Within r2SCAN+D3(BJ), Ga1 N1 is found to have a static ε_r of 10. Experiment gives it a static permittivity of 9 (hexagonal, 298 K).

A sheet of Pb1 Se1 was studied in GGA-PBEsol, where its IP equals 4.4 eV.

Within GGA-PBE, Cd2 Hg1 Se3 [Imm2, orthorhombic] is found to have a mean atomic volume of 30 Å3/atom.

body-centered cubic Au was studied in r²SCAN, where its average band velocity magnitude at E_F equals 14.58 10⁵ m/s, its c11 equals 142.0 GPa, its c12 equals 151.9 GPa and its c44 equals 55.82 GPa.

Within optB88-vdW, chalcopyrite-type ZnSnSb₂ (at 4 gigapascals) is found to have a mean atomic volume of 30 Å3/atom.

Within GGA-PBEsol, Bi2 Cd3 Pd3 [Pm, monoclinic] is found to have an average distance from the Bi site to its first coordination shell of 3.009 Å.

Within PBE+SOC, L12 TaIr₃ is found to have a mean density of states in a window of roughly ±0.2 eV centred on E_F of 0.376 states/eV per atom and an average band velocity magnitude at E_F of 5.774 10⁵ m/s.

Within SevenNet-l3i5+D3(BJ) (machine-learned potential), wurtzite InN [P63mc] (-1% biaxial strain in the (11-20) plane) (remark: without LO-TO splitting) is found to have a highest-frequency Γ mode without LO–TO splitting of 574 1/cm. In the lab, InN (F-43m) shows a highest zone-centre phonon of 457 cm⁻¹ (film, Raman scattering).

ordered Zr₀.₅Hf₀.₅O₂ [I4̄m2, tetragonal] (biaxially strained by +1.5% in the (001) plane) was studied in GGA-PBEsol (remark: doubtful), where its hole effective mass (harmonic mean over directions) equals 2.071 mₑ.

Cd1 Ge1 O7 Si2 [C2, monoclinic] was studied in PBE0, where its calculated VBM–CBM gap equals 5.4 eV.

Within GGA-PBEsol, ordered Ta₀.₅Nb₀.₅N [P321, trigonal] is found to have a formation energy per atom of -1.4 eV atom⁻¹.

Li1 Nb1 S2 [P6̄m2, hexagonal] (biaxially strained by -0.5% in the (0001) plane) was studied in GGA-PBEsol, where its mean density of states in a window of roughly ±0.4 eV centred on E_F equals 0.326 states/eV per atom, its strain energy equals 0.548 meV atom⁻¹ and its avg. in-plane stress (+ = tension) equals -0.937 GPa.

Within MACE-MPA-0 (machine-learned potential), ScNbO4 [Cmmm] (-1.2% biaxial strain in the (010) plane) is found to have a mean atomic volume of 12 Å3/atom.

Ba1 O9 Pb2 Sn3 [P4/mmm, tetragonal] (biaxially strained by +2% in the (001) plane) was studied in GGA-PBE, where its mean atomic volume equals 15 Å3/atom.

Within HSE06@PBE, LiSbHf2O6 [I-42m] (at 2 GPa) is found to have a calculated direct band gap of 2.743 eV.

Within HSE06@PBE, Al2 F8 K1 Tl1 [Cmmm, orthorhombic] is found to have a calculated VBM–CBM gap of 6.3 eV.

Within revPBE, Fe3 Mn1 [P4/mmm, tetragonal] is found to have a magnetic moment per atom of 1.8 μ_B/atom.

Pd2GeSi [P21/m] was studied in optB86b-vdW, where its mean atomic volume equals 16 Å3/atom.

Cu7 In1 O4 [C2/m, monoclinic] was studied in r²SCAN, where its electron band mass equals 0.24 mₑ.

ordered Hf₀.₂₅Zr₀.₇₅O₂ [Amm2, orthorhombic] (at 10 gigapascals) was studied in PET-MAD-S 1.6 (machine-learned potential), where its mean atomic volume equals 11 Å3/atom.

Within PET-OMAD-S (machine-learned potential), ordered Al₀.₂₅In₀.₇₅As [P4̄3m, cubic] is found to have a lowest q = 0 optical phonon frequency ν_opt (minus sign if imaginary) of 46.38 1/cm.

Mo1 O6 S1 [P42₁2, tetragonal] was studied in GGA-PBEsol, where its mass per unit volume equals 3.470 g/cm3, its average distance from each atom to its closest neighbor equals 1.688 Å, its lattice constant a equals 4.747 Å, its lattice constant c equals 9.517 Å and its average S-site bond length (5 nearest neighbors) equals 1.709 Å.

Ba2 O6 Sn1 Ti1 [P4/mmm, tetragonal] was studied in SevenNet-l3i5 (machine-learned potential), where its formation energy per atom equals -2.6 eV atom⁻¹.

Within PET-MAD-S 1.6 (machine-learned potential), a sheet of Ga1 Sb3 Se4 Te2 (isotropic in-plane strain of -0.5%) is found to have a strain energy of 0.233 meV atom⁻¹ and a mean normal membrane stress (tension positive) of -0.285 N/m.

Within PET-OMat-S (machine-learned potential), LiSc [P4/nmm] (P4/nmm order with 17% unlike pairs) is found to have a formation energy per atom of 0.1 eV atom⁻¹.

Mn1 Pt1 Sr1 [Pmc2₁, orthorhombic] was studied in GGA-PBE, where its mean atomic volume equals 23 Å3/atom.

Al3 In3 N2 P4 [P3m1, trigonal] was studied in GGA-PBEsol, where its lattice constant a equals 3.767 Å, its lattice constant c equals 18.81 Å, its mass per unit volume equals 4.147 g/cm3 and its average distance from each atom to its closest neighbor equals 2.237 Å.

Within GW (G₀W₀@PBE), α-SnSe (biaxially strained by +2.4% in the (100) plane) is found to have a calculated VBM–CBM gap of 1.0 eV. When unstrained SnSe (B29, Pnma) is measured, the band gap is 0.88 eV.

Within MACE-MPA-0 (machine-learned potential), 3C-SiC [F4̄3m, cubic] (uniaxially strained by +2.4% along [001]) (remark: without LO-TO splitting) is found to have a highest-frequency Γ mode without LO–TO splitting of 736 1/cm. When unstrained SiC (3C (zinc blende), F-43m) is measured, the highest zone-centre phonon is 797.5 cm⁻¹ (292 K, FTIR reflectance).

O8 Si1 Sn1 Zn4 [I4̄, tetragonal] was studied in GGA-PBEsol, where its mass per unit volume equals 5.143 g/cm3, its average distance from each atom to its closest neighbor equals 1.839 Å, its lattice constant a equals 7.163 Å, its lattice constant c equals 6.749 Å and its average Sn-site bond length (4 nearest neighbors) equals 1.946 Å.

Within r²SCAN, NiIn₂O₄ spinel is found to have a mean atomic volume of 13 Å3/atom.

Within GGA-PBEsol, Mo1 Nb1 Ta1 W5 [R3m, rhombohedral] (biaxially strained by +0.8% in the (0001) plane) is found to have a calculated VBM–CBM gap of 0.0 eV.